DFT results

BaAg2Ga (R-3m) by PET-OMat-S (machine-learned potential) => volume 27.3 Å³/atom
TiSn3O8 (I-42m) by DFT-PBE => volume 11.5 Å³/atom
Co3NiCu (R3m), uniaxial strain ε = -0.8% along [0001] by EAM (force field) => volume 11.2 Å³/atom
AlIn4GaTe3Se3, free-standing 2D crystal by rSCAN (remark: doubtful) => electron affinity 3.87 eV
ordered Ge0.1875Si0.8125 (Cm), uniaxial strain ε = -2% along [100] by DFT-PBE (remark: doubtful) => mean electron effective mass 0.29 m_e
Hf2ZrS2Se4, free-standing 2D crystal, +2% equibiaxial in-plane strain by DFT (LDA) => calculated band gap 0.76 eV
NbPbC2 (P-3m1) by DFT-PBEsol => formation energy 0.77 eV/atom
ordered SrBr1.5I0.5 (P-6m2), biaxially strained by +1.5% in the (10-10) plane by PET-OMAD-S+D3(BJ) (machine-learned potential) => energy relative to the unstrained cell 2.316 meV/atom, mean in-plane stress, positive in tension 0.598 GPa
CuAlO2 (cuprous aluminate) (I-42d) by vdW-DF-cx => formation energy -1.97 eV/atom
VB (vanadium monoboride) (Fm-3m) by SevenNet-0 (machine-learned potential) => volume 9.2 Å³/atom; vs experiment: VB (Cmcm): volume 9.43 Å³/atom (diffraction)
Fe2PCl (P4mm), uniaxial strain ε = +2% along [110] by DFT (LDA) => net magnetic moment 1.06 μB/atom
B2 AlRh (Pm-3m) by DFT-PBE => density of states within about 0.2 eV of the Fermi level 0.279 states/eV per atom, shear modulus (Hill average) 91.21 GPa, Young's modulus (Hill average) 236.9 GPa, elastic constant C11 289.5 GPa, elastic constant C12 149.3 GPa, elastic constant C44 108.8 GPa
LaCu3Pt2 (P6/mmm), uniaxial strain ε = -0.8% along [1-100] by DFT-r2SCAN => volume 16.8 Å³/atom
cuprite (copper(I) oxide), biaxially strained by +2.4% in the (001) plane by DFT-PBEsol => hole mass (harmonic mean over directions) 0.445 m_e, energy relative to the unstrained cell 1.666 meV/atom, mean in-plane stress, positive in tension 0.979 GPa; vs experiment: unstrained Cu2O (Pn-3m): hole mass 0.56 m_e
YInAlN3 (P4mm), external pressure of 6 GPa by MACE-MPA-0 (machine-learned potential) => volume 12.1 Å³/atom
Co3Pt2Cu3 (P4mm) by MACE-MPA-0 (machine-learned potential) => volume 12.7 Å³/atom
Sc2InAlO6 (R3), external pressure of 6 GPa by AM05 => calculated band gap 4.07 eV
YLuSi2O7 (C2) by RPBE => mean electron effective mass 0.52 m_e
KLiNb2O6 (R3) by DFT-PBE => static dielectric constant 39.1
YGaO3 (P63/mmc) by TPSS (remark: doubtful: it includes the strain energy of another functional's geometry) => energy relative to the Pnma structure 24.52 meV/atom
Ta3C2 (R3m) by PET-OMAD-S (machine-learned potential) => bulk modulus 248 GPa
wurtzite AlP (P63mc) by DFT-PBEsol => lattice constant a 3.861 Å, lattice constant c 6.339 Å, density 2.352 g/cm³, mean distance to the nearest neighbour 2.366 Å, shortest distance from Al to its first shell of neighbours 2.366 Å, longest distance from Al to its first shell of neighbours 2.376 Å; vs experiment: AlP (cubic, F-43m): density 2.4 g/cm³ (300 K)
Cd2Zn2S3Se (P3m1) by r2SCAN+rVV10 => lowest optical phonon at the zone centre (negative if imaginary) 19.24 cm⁻¹
AgHg2GaS4 (Pmn2_1) by DFT-PBEsol => volume 23.4 Å³/atom